HgGeAsBi [R3m] / LDA (remark: doubtful: it includes the strain energy of another functional's geometry) / enthalpy of formation 0.28 eV/atom
KCdMnF6 [Imma] / r²SCAN / magnetic moment per atom 0.00 μB per atom
SnO [Pmn21], +2.25% shear strain between [001] and [100] / PBE+D3(BJ) / static k value 15.1; vs experiment: unstrained SnO (tP4, P4/nmm): static permittivity 9.72
YSc2GaN4 [I4/mmm] / LDA / atomic volume 11.4 Å^3/atom
InGaS2, sheet / PBE (remark: doubtful) / ionization potential (IP) 6.47 eV
zinc-blende boron antimonide / PET-OMat-S (machine-learned potential) / atomic volume 18.3 Å^3/atom
indium gallium phosphide (In2GaP3) [Imm2], uniaxial strain ∥ [001]: -2.4% / r²SCAN / lowest ω_opt(Γ) (< 0 if imaginary) 71.87 cm-1
RbMnBi [P4/nmm] / HSE06 / theoretical lowest direct bandgap 1.065 eV / max. atomic spin moment ms 4.420 Bohr magnetons; vs experiment: ordered moment 4.24 μB (for Mn, at 4.2 K, by neutron diffraction, on a powder)